DFT results

When K2IrH6 (space group Fm-3m) is calculated with DFT-r2SCAN, the maximum magnetic moment on an individual atom is 0.42 μ_B, the μ_0M_s is 0.09 T and the E(lowest non-FM order) − E(FM) is 0.0 meV per magnetic atom.
When TlFeOF2 (space group Imma) is calculated with r2SCAN+U, the maximum magnetic moment on an individual atom is 3.81 μ_B, the μ_0M_s is 0.00 T and the E(lowest non-FM order) − E(FM) is -240 meV per magnetic atom.
We ran DFT-r2SCAN on Na4CoO4 (space group P212121) and found that its maximum magnetic moment on an individual atom is 2.93 μ_B, its μ_0M_s is 0.00 T and its E(lowest non-FM order) − E(FM) is -4 meV per magnetic atom.
We ran DFT-r2SCAN on BaCuTiS3 (space group Cmcm) (remark: the magnetic order is undecided) and found that its maximum magnetic moment on an individual atom is 0.83 μ_B, its μ_0M_s is 0.09 T and its E(lowest non-FM order) − E(FM) is 0.0 meV per magnetic atom.
When LiMnPO5 (space group R32) is calculated with r2SCAN+U, the maximum magnetic moment on an individual atom is 2.45 μ_B, the μ_0M_s is 0.00 T and the E(lowest non-FM order) − E(FM) is -4 meV per magnetic atom.
We ran DFT-r2SCAN on barium cobalt niobate (space group P-3m1) and found that its maximum magnetic moment on an individual atom is 2.60 μ_B and its μ_0M_s is 0.00 T. Experiment gives it an ordered moment of 0.97 μB (for Co, 0.24 K, neutron powder diffraction) and a saturation moment per atom of 0.14 μB (powder, in a saturating field, 0.64 K, high-field VSM).
When CsCrF3 (space group C2/c) is calculated with r2SCAN+U+rVV10, the maximum magnetic moment on an individual atom is 3.03 μ_B, the μ_0M_s is 0.00 T and the E(lowest non-FM order) − E(FM) is -43 meV per magnetic atom.
When filled skutterudite SrFe4Sb12 is calculated with DFT-r2SCAN, the maximum magnetic moment on an individual atom is 1.46 μ_B, the μ_0M_s is 0.00 T, the absolute value of the spin polarization at EF is 0.0 % and the E(lowest non-FM order) − E(FM) is -45 meV per magnetic atom.
We ran DFT-PBE on Gd2Co6Ni11 (space group R-3m) and found that its maximum magnetic moment on an individual atom is 7.07 μ_B, its μ_0M_s is 0.01 T, its absolute value of the spin polarization at EF is 72 % and its E(lowest non-FM order) − E(FM) is -10 meV per magnetic atom.
We ran r2SCAN+U on MnHfO3 (space group R3c) and found that its maximum magnetic moment on an individual atom is 4.17 μ_B, its μ_0M_s is 0.00 T and its E(lowest non-FM order) − E(FM) is -24 meV per magnetic atom.
We ran DFT-r2SCAN on Mn4H9 (space group R-3m) and found that its maximum magnetic moment on an individual atom is 3.36 μ_B, its μ_0M_s is 0.00 T, its absolute value of the spin polarization at EF is 0.0 % and its E(lowest non-FM order) − E(FM) is -25.9 meV per magnetic atom.
We ran r2SCAN+U on MnGaCrO5 (space group Cc) and found that its maximum magnetic moment on an individual atom is 2.50 μ_B, its μ_0M_s is 0.00 T and its E(lowest non-FM order) − E(FM) is -5 meV per magnetic atom.
We ran DFT-r2SCAN on PbBiFeSe4 (space group Imm2) and found that its maximum magnetic moment on an individual atom is 3.50 μ_B, its μ_0M_s is 0.00 T and its E(lowest non-FM order) − E(FM) is -366 meV per magnetic atom.
We ran DFT-r2SCAN on Na2Mn(SO4)F2 (space group P21/m) and found that its maximum magnetic moment on an individual atom is 4.20 μ_B, its μ_0M_s is 0.00 T and its E(lowest non-FM order) − E(FM) is -4 meV per magnetic atom.
We ran DFT-r2SCAN on Mn3NiZnIn (space group P3m1) and found that its maximum magnetic moment on an individual atom is 3.90 μ_B, its μ_0M_s is 1.61 T, its absolute value of the spin polarization at EF is 25 % and its E(lowest non-FM order) − E(FM) is 22 meV per magnetic atom.
We ran DFT-r2SCAN on Sr4CoO5 (space group Cmcm) and found that its maximum magnetic moment on an individual atom is 0.86 μ_B, its μ_0M_s is 0.00 T and its E(lowest non-FM order) − E(FM) is -184.5 meV per magnetic atom.